Computed values

| Compound | Symmetry | Functional | Result | measured |
|---|---|---|---|---|
| Ba7Nb6O21 | R-3m | r2SCAN meta-GGA | elastic constant (C11) 260 GPa; elastic constant (C12) 90.0 GPa; elastic constant (C13) 81.5 GPa; elastic constant (C33) 211 GPa; elastic constant (C44) 60.2 GPa; elastic constant (C14) 10.5 GPa | - |
| melilite CoO7Si2Sr2 | - | r2SCAN+U | shear modulus 43.0 GPa; Young's modulus 112 GPa; Poisson ratio 0.31; density 4.01 g/cm³; hydrostatic bulk modulus 96.0 GPa; universal anisotropy index 0.10 | - |
| Cu2Ga3NiScZr2 | Amm2 | r2SCAN meta-GGA | mean Bader charge (Sc) 1.56 e; mean Bader charge (Zr) 1.50 e; mean Bader charge (Ni) -0.96 e; mean Bader charge (Cu) -1.24 e; mean Bader charge (Ga) -0.38 e | - |
| AuHf4Rh | P4/mmm | r2SCAN meta-GGA | unscreened plasma energy of free electrons 3.90 eV; least unscreened plasma energy over polarisations 2.61 eV; lowest plasmon 13.39 eV; sunlight absorbed by an opaque piece 43 %; daylight through a 10 nm film 23 %; width of hyperbolic range 0.00 eV | - |
| F6LiNaTe | P42nm | r2SCAN meta-GGA | electron effective mass 5.70 electron masses | - |
| Nb3Mo3AlSn | R3 | r2SCAN meta-GGA | states at Fermi level with spin-orbit coupling 0.48 per eV per atom | - |
| O8P2PdSr | C2/c | r2SCAN meta-GGA | electron mass (along b) 1.1 m_e; electron mass (at 16° from the normal to the ab plane) 4.7 m_e; electron mass (at 16° from a) 20 m_e | - |
| Cu3SbSe4 | P-43m | r2SCAN meta-GGA | volume 22.6 Å³ per atom | Cu3SbSe4 (I-42m): volume = 22.59 Å³/atom (diffraction) |